Calculated properties

Task: estimate the PBEsol+SOC result for CrGeO3 (space group Pmma) (spins alternating (100) planes) (remark: doubtful: it includes the strain energy of another functional's geometry).
Answer: E − E(FM start) -44.61 meV per Cr atom

Task: estimate the r2SCAN result for Ir2RhCo4Ni (space group P4/mmm) (remark: doubtful).
Answer: heat of formation 0.0 eV per atom

Task: estimate the HSE06 result for K5H4Br (space group R-3m).
Answer: calculated E_g^dir 4.614 eV and median photon energy of the optical transitions 8.551 eV

Q: What does PET-OMAD-S (machine-learned potential) give for MoWS6 (space group P4mm)?
A: The softest optical mode frequency at q = 0 (negative if unstable) is -90.11 cm-1.

Task: estimate the SevenNet-l3i5 (machine-learned potential) result for Hf6NiAs2 (space group P-62m).
Answer: volume 19 Å3/atom

Q: What does r2SCAN give for MgLa2TaO6 (space group R-3) (-2% biaxial strain in the (11-20) plane)?
A: The calculated E_g is 0.0 eV.

Q: What does HSE06 give for SrSnO3 (space group R-3)?
A: The calculated E_g is 4.5 eV.
In experiments on SrSnO3 (Pnma), the optical gap is 4.1 eV (roughly, an indirect gap, at an unstated temperature).

Q: What does LDA give for L10 CoPt (+3% biaxial strain in the (001) plane)?
A: The electronic density of states near the Fermi level (within about 0.2 eV) is 1.272 states/eV per atom, the average band velocity magnitude at E_F is 3.621 10⁵ m/s, the spin polarization near E_F is -57.82 %, the largest single-site spin moment (m_max) is 1.775 μ_B, the magneto-crystalline anisotropy energy per atom (positive values indicate an easy axis) is 0.546 meV/atom and the MAE per unit volume (positive for easy-axis anisotropy) is 6.785 MJ/m³.
As measured, CoPt (P4/mmm) has an ordered moment of 1.7 μB (for Co, on a powder). As measured, unstrained CoPt (P4/mmm) has a magnetic anisotropy constant of 4.9 MJ/m³.

Task: estimate the optB86b-vdW result for ordered Sn0.5Ge0.5As (space group I-42d) (remark: doubtful: it includes the strain energy of another functional's geometry).
Answer: heat of formation 0.1 eV per atom

Q: What does r²SCAN+rVV10 give for SrNiSn2Ge (space group I4mm)?
A: The volume is 22 Å3/atom.

Q: What does PBEsol give for Cs2GeCl5Br (space group I4mm)?
A: The heat of formation is -1.5 eV per atom.

Task: estimate the PET-OMAD-S (machine-learned potential) result for B4N3P (space group Amm2).
Answer: G_VRH 217.0 GPa, polycrystalline Young's modulus (Hill) 515.6 GPa, ν_H 0.188, calculated Vickers hardness (empirical relation) 32.77 GPa, polycrystalline longitudinal elastic wave velocity v_l 13.07 km/s and transverse acoustic velocity v_T in polycrystalline form 8.100 km/s

Task: estimate the PBEsol result for ordered Sn0.25Ge0.125Si0.625 (space group Amm2).
Answer: volume 24 Å3/atom

Q: What does HSE06 give for zircon-type ytterbium arsenate (-3% uniaxial strain along [001]) (remark: 4f levels left out)?
A: The calculated E_g is 6.2 eV.

Task: estimate the PBEsol result for In2AlP3 (space group C2/m) (+0.75% biaxial strain in the (001) plane).
Answer: electronic density of states near the Fermi level (within about 0.2 eV) 0.317 states/eV per atom, E_strain 0.867 meV/atom and ⟨σ_∥⟩ (tension positive) 0.858 GPa

Q: What does PBEsol give for L12 Ni3Fe (space group Pm-3m) (+3% biaxial strain in the (111) plane)?
A: The electronic density of states near the Fermi level (within about 0.2 eV) is 0.744 states/eV per atom, the average band velocity magnitude at E_F is 3.110 10⁵ m/s, the spin polarization near E_F is -59.44 %, the largest single-site spin moment (m_max) is 2.880 μ_B, the E_strain is 25.36 meV/atom and the ⟨σ_∥⟩ (tension positive) is 11.87 GPa.
As measured, unstrained Ni3Fe (Cu3Au type, Pm-3m) has an ordered moment of 2.99 μB (for Fe, ordered state).

Q: What does SG4 give for ordered PbS0.25Se0.5Te0.25 (space group P4/mmm)?
A: The heat of formation is -0.4 eV per atom.

Task: estimate the GLLB-SC result for MgZn5S3Te3 (space group P3m1) (+1.5% uniaxial strain along [11-20]).
Answer: directional harmonic mean hole mass ⟨1/m_h*⟩⁻¹ 0.303 m0

Task: estimate the PBEsol result for ZrTiMoCo (space group P4mm).
Answer: volume 15 Å3/atom

Q: What does r2SCAN give for a 2D slab of tin(II) sulfide (on the lattice of SnSe) (remark: doubtful: it relaxed to a cell whose proportions differ from the given one's by over 8%)?
A: The ionization potential (IP) is 5.2 eV.

Q: What does AM05 give for Ta2Nb3Ti2 (space group R-3m)?
A: The volume is 17 Å3/atom.

Task: estimate the r2SCAN result for SrPd5Ge2 (space group Immm) (at 6 GPa).
Answer: volume 17 Å3/atom

Task: estimate the PBEsol result for chalcopyrite copper aluminum sulfide (-0.5% biaxial strain in the (001) plane).
Answer: electron band mass 0.21 m0
In the lab, unstrained CuAlS2 (I-42d) shows an electron mass of 0.12 m_e (single crystal, exciton reflectivity analysis).

Q: What does AM05 give for hexagonal Ni3Sn (remark: doubtful: it includes the strain energy of another functional's geometry)?
A: The heat of formation is -0.2 eV per atom.
Experiment gives it a formation enthalpy of -97.3 kJ/mol, or -0.252 eV/atom (298 K).